First-principles data

crystal, symmetry, case, functional, remark, result, expt.
tetragonal intermetallic CoPt, P4/nmm, -, MS1, -, "near-Fermi-level density of states (DOS, window half-width ≈ 0.2 eV) 0.777 states/eV per atom; average vF 4.525 10⁵ m/s; spin polarization ratio near the Fermi energy -56.13 %; largest atomic spin magnetic moment 2.039 μB", "CoPt (P4/mmm): ordered moment = 1.7 μB (for Co, on a powder)"
tetragonal calcium lanthanum cobalt arsenide (CaLaCo4As4), P4/mmm, "(1 0 1)-oriented surface, 14.8 Å film", r2SCAN meta-GGA, doubtful, E_surf 1.13 J m-2, -
orthorhombic Mo8IrRuPt4Ni2, Imm2, -, PET-OMat-S (machine-learned potential), -, bulk modulus B 255 GPa, -
tetragonal titanium nickel silicide (Ti2NiSi2), P4/mbm, -, r2SCAN meta-GGA, -, "C33 254.8 GPa; C44 137.0 GPa; Poisson's ratio (Voigt–Reuss–Hill average) 0.234; longitudinal sound velocity vl (polycrystalline) 7.910 km s⁻¹; speed of sound (shear waves, polycrystal) 4.660 km s⁻¹; elastic Debye temperature θD 642.0 K", -
MgAg2I4, I-42m, -, HSE06 hybrid DFT, -, Hill-averaged shear modulus GH 5.02 GPa; Hill-averaged Young's modulus 13.06 GPa; C11 14.47 GPa; C12 7.82 GPa; C13 9.67 GPa; C33 15.73 GPa, -
Mn2CoAl, F-43m, "Na substituting for Mn (next to 4 Co and 4 Mn), 1 in 16", r2SCAN meta-GGA, -, unit cell dimension a 5.924 Å; avg. dopant–NN distance (8 neighbors) 2.605 Å; relative change in volume per atom 0.874 %, -
orthorhombic intermetallic Sc6Au5Ga, Cmmm, "(0 1 0)-oriented surface, 21.4 Å film", HSE06 hybrid DFT, -, calculated energy gap 0.00 eV, -
hexagonal scandium rhodium gallium silicide (Sc3RhGa3Si2), P-62m, -, HSE12, -, "near-Fermi-level density of states (DOS, window half-width ≈ 0.2 eV) 0.197 states/eV per atom", -
orthorhombic Hf3CSb, Cmcm, "(1 0 0)-oriented surface, 7.0 Å film", MS0, doubtful: it includes the strain energy of another functional's geometry, E_surf 2.17 J m-2, -
rutile SnO2, -, "Te(Sn) defect, 1 in 8", PET-MAD-S 1.6+D3(BJ) (machine-learned potential), -, substitution energy E_sub 3.76 eV, -
tetragonal intermetallic MoSn2, I4/mcm, "V(Mo)^{0} defect, 24-atom cell, Mo-rich", HSE06 hybrid DFT, doubtful: it includes the strain energy of another functional's geometry, ΔEf 1.30 eV, -
Nb3V2N5, P-6m2, "P substituting for N (next to 3 Nb and 3 V), 1 in 20", r2SCAN meta-GGA, -, unit cell dimension a 2.903 Å; c-axis length 14.02 Å; avg. dopant–NN distance (6 neighbors) 2.290 Å; relative change in volume per atom 2.561 %, -
tetragonal NaGaGeS4, I-4, -, CAM-B3LYP, -, calculated largest spacing between adjacent energy levels near the Fermi level 6.700 eV; calculated gap between the highest occupied and lowest unoccupied levels 6.700 eV, -
orthorhombic titanium tin sulfide (TiSnS4), P222_1, -, HSE12, -, calculated largest spacing between adjacent energy levels near the Fermi level 2.714 eV; calculated gap between the highest occupied and lowest unoccupied levels 2.714 eV, -
orthorhombic intermetallic Ta5Mo3, Pmm2, -, MS-PBEl, -, "near-Fermi-level density of states (DOS, window half-width ≈ 0.4 eV) 0.873 states/eV per atom", -
monoclinic intermetallic La3Cu2Al3, P2_1/m, "Zn(Cu) defect, 1 in 8", r2SCAN meta-GGA, -, unit cell dimension a 4.676 Å; b-axis length 15.24 Å; c-axis length 5.714 Å; avg. dopant–NN distance (4 neighbors) 2.700 Å; relative change in volume per atom 0.996 %, -